Calculated properties

- monoclinic TiSiC2 (Cm): PET-OMat-S (machine-learned potential) incompressibility 176 GPa
- 2H-WSe2 (P63/mmc), +1.5% biaxial strain in the (0001) plane: MACE-MPA-0+D3(BJ) (machine-learned potential) strain energy 6.059 meV/atom, mean in-plane normal stress in the tension-positive convention 3.053 GPa
- monoclinic Cu3GeO4 (Cm): vdW-DF-cx magnetic moment per atom 0.00 μB per atom
- tetragonal CoPt6Si (P4/mmm): PBEsol theoretical E_gap 0.00 eV
- orthorhombic MgSiO3 (magnesium metasilicate) (Imm2), initial symmetry: Cm (No. 8): PBE+D3 formation energy -2.61 eV per atom; vs observed: MgSiO3 (phase not stated): formation enthalpy -370.2 kcal/mol (298 K)
- orthorhombic Mg2Zn3O5 (Imm2): PBE theoretical E_gap 1.59 eV; vs observed: Zn0.6Mg0.4O (alloy, wurtzite, P63mc): optical gap 4.35 eV (film, 298 K, approximate, excitonic absorption edge, barrier layers, optical transmittance)
- rhombohedral Sc2LaAlO6 (R3), P = 3 GPa: PBE electron effective mass 1.32 m₀
- B2 TiFe: SevenNet-l3i5 (machine-learned potential) average volume per atom 12.9 A^3/atom; vs observed: volume 13.18 Å³/atom (diffraction)
- tolbachite (copper(II) chloride) (C2/m), shear strain of +3% between the [100] and [010] directions: PBEsol magnetic moment per atom 0.00 μB per atom
- rhombohedral Li2BiNbO6 (R-3): SevenNet-l3i5 (machine-learned potential) G_Hill 64.58 GPa, E_Hill 164.4 GPa, elastic modulus C11 210.4 GPa, elastic modulus C12 67.62 GPa, elastic modulus C13 87.45 GPa, elastic modulus C33 181.4 GPa
- orthorhombic LiNbO3 (lithium niobate) (Amm2): PW91 average volume per atom 12.7 A^3/atom; vs observed: LiNbO3 (R3c): volume 10.62 Å³/atom (293 K, diffraction)
- trigonal WNbSe2Te2 (P3m1), (0001) in-plane biaxial strain of +0.8%: rev-vdW-DF2 (remark: doubtful) density of states within about 0.4 eV of the Fermi energy 0.481 states/eV per atom